Computed values

Ca3BPO3 (space group P63/mmc), neutral P-on-B antisite, 48-atom cell / HSE06 / theoretical largest energy gap near the Fermi level 3.249 eV / theoretical energy of the lowest unoccupied state relative to the highest occupied state 3.249 eV
Y2CdSe4 (space group I41/amd), Cl(Se) center, 1 in 16 / HSE06 / theoretical largest energy gap near the Fermi level 1.556 eV / theoretical energy of the lowest unoccupied state relative to the highest occupied state 0.000 eV
Cd5HgSSe5 (space group R3), Mg(Cd) center (site 2 of 3), 1 in 10 / HISS / theoretical largest energy gap near the Fermi level 1.848 eV / theoretical energy of the lowest unoccupied state relative to the highest occupied state 1.848 eV
Sb2S2Se (space group R3m), Cl(Se) center, 1 in 7 / HSE06+D3(BJ) / theoretical largest energy gap near the Fermi level 0.966 eV / theoretical energy of the lowest unoccupied state relative to the highest occupied state 0.000 eV; vs lab value: Sb2S2Se (alloy, Pnma): band gap = 1.42 eV (film, optical transmission)